Simulation summary

Au2Nb3 (space group I4/mmm, #139) / r2SCAN+SOC / electronic density of states near the Fermi level (within about 0.2 eV): 0.674 states/eV per atom
YCuSe2 (space group C2/m) / HSE12s (remark: without LO-TO splitting) / highest optical phonon frequency at Γ: 212 cm^-1
Al3ScN4 (space group P-43m, #215) / RPA@r2SCAN / total energy with respect to the Amm2-ordered phase: -4.926 meV/atom
UHg2 (space group P6/mmm) / MACE-MPA-0 (machine-learned potential) / lowest ω_opt(Γ) (< 0 if imaginary): 47.77 cm^-1
Pt2Ni (space group Immm), spins ferromagnetic / r2SCAN-L (remark: doubtful: it includes the strain energy of another functional's geometry) / formation energy from the elements: -0.04 eV atom⁻¹
InPu2Ge (space group P4/mmm, #123) / PBEsol (remark: not the ground state) / maximum phonon frequency at Γ (simulation cell): 156.7 cm^-1 / maximum spin magnetic moment on a single atom: 5.170 μ_B
InB3N4 (space group Amm2, #38), -0.75% equibiaxial strain in (010) / HSE06 (remark: doubtful: two programs disagree under PBEsol) / conduction-band effective mass: 0.84 m₀
Sn4S2Se5Te (space group P3m1, #156) / optPBE-vdW / formation energy from the elements: -0.33 eV atom⁻¹
CdHf4C2As (space group P-6m2, #187) / MACE-MPA-0 (machine-learned potential) / C44: 69.07 GPa / isotropic Poisson ratio (VRH): 0.271 / isotropic aggregate VP: 4.389 km/s / shear sound speed (polycrystalline): 2.459 km/s / elastic Debye temperature θD: 318.1 K
SnMnCl6 (space group P312, #149) / MACE-MPA-0 (machine-learned potential) (remark: not the ground state) / C44: 13.95 GPa / isotropic Poisson ratio (VRH): 0.279 / isotropic aggregate VP: 3.959 km/s / shear sound speed (polycrystalline): 2.191 km/s / elastic Debye temperature θD: 249.1 K
FePd2Cu (space group I4/mmm), spins 90° spiral / PBEsol / maximum spin magnetic moment on a single atom: 3.152 μ_B / total energy with respect to the ferromagnetically initialised state: 89.29 meV per Fe atom / electronic density of states near the Fermi level (within about 0.4 eV): 0.720 states/eV per atom
Hf2CN (space group C2/m) / WC / calculated energy band gap: 0.00 eV
SnAuSr2 (space group Amm2, #38) / mBEEF / calculated energy band gap: 0.00 eV
Ni3Pt5 (space group P4/mmm, #123), ferromagnetic / PBEsol / cell volume per atom: 13.4 Å³/atom
CsIO3 (caesium iodate) (space group R3m, #160), -2.4% biaxial strain in (0001), no Poisson relaxation / mBJ / calculated smallest direct gap: 3.678 eV; vs expt.: unstrained CsIO3 (R3m): band gap = 4.2 eV (powder)
Ti6P2O (space group C2/m, #12) / HSE06 / formation energy from the elements: -1.42 eV atom⁻¹
NbNaS2 (space group P-6m2, #187) / RPA@r2SCAN / formation energy from the elements: -1.47 eV atom⁻¹
Zr3S2Se2Te2 (space group P3m1, #156) / HSE06+D3(BJ) / electronic density of states near the Fermi level (within about 0.2 eV): 0.095 states/eV per atom
Ruddlesden-Popper Zr3Ba4S10 (space group I4/mmm, #139), +1.5% [110] uniaxial strain / HSE06 / a-axis length: 5.032 angstrom / unit-cell edge length c: 35.52 angstrom / ρ: 4.224 g/cm3 / average distance from each atom to its closest neighbor: 2.688 angstrom / distance from sulfur to the closest atom in its first coordination shell: 2.479 angstrom / longest S–X distance (X = first-shell neighbor): 2.583 angstrom
ZnGeS3 (space group R-3, #148) / GW (G0W0 from r2SCAN) / calculated smallest direct gap: 2.296 eV
ZnMg5Se5Te (space group P3, #143) / PBEsol / formation energy from the elements: -1.04 eV atom⁻¹
TaCoAgAl (space group F-43m) / r2SCAN / ρ: 10.53 g/cm3 / average distance from each atom to its closest neighbor: 2.678 angstrom / a-axis length: 6.184 angstrom / Co-site bond length averaged over the 8 nearest neighbours: 2.678 angstrom
Zn4PdPt5 (space group P4/mmm, #123) / r2SCAN / electronic density of states near the Fermi level (within about 0.2 eV): 0.387 states/eV per atom
NiAu2Sn4 (space group C2/m) / r2SCAN / cell volume per atom: 21.9 Å³/atom
C20H14N2O2 (space group P-1) / HISS / calculated smallest direct gap: 2.952 eV
AlAg6Y2 (space group C2/m, #12) / r2SCAN / mean first-shell distance at the Ag site: 2.950 angstrom
MgTeMoO6 (space group P2_12_12, #18) / r2SCAN+rVV10 / longest Mo–X distance (X = first-shell neighbor): 1.860 angstrom
Na2SeS (space group P6_3mc, #186), +1.6% biaxial strain in (10-10), no Poisson relaxation / r2SCAN / conduction-band effective mass: 0.41 m₀
InAg6Ni3Sb (space group Cm, #8), +0.5% [010] uniaxial strain / SOGGA / electronic density of states near the Fermi level (within about 0.4 eV): 0.542 states/eV per atom
CaCuAs (space group P63/mmc) / SevenNet-l3i5 (machine-learned potential) / cell volume per atom: 20.1 Å³/atom
double perovskite strontium aluminum tantalate, -2% [110] uniaxial strain / r2SCAN / calculated smallest direct gap: 3.993 eV
GdZn2Ge2 (space group I4/mmm) / BEEF-vdW / net magnetic moment μ: 1.39 μ_B/atom